First-principles data

| crystal | space group | theory | calculated direct gap Eg,dir [eV] | measured |
|---|---|---|---|---|
| Cu2InGaSe2S2 | Fmm2 | B3LYP | 1.385 | Cu2InGaSe2S2 (alloy, I-42d): band gap = 1.56 eV (nanostructure, 295 K, optical absorption) |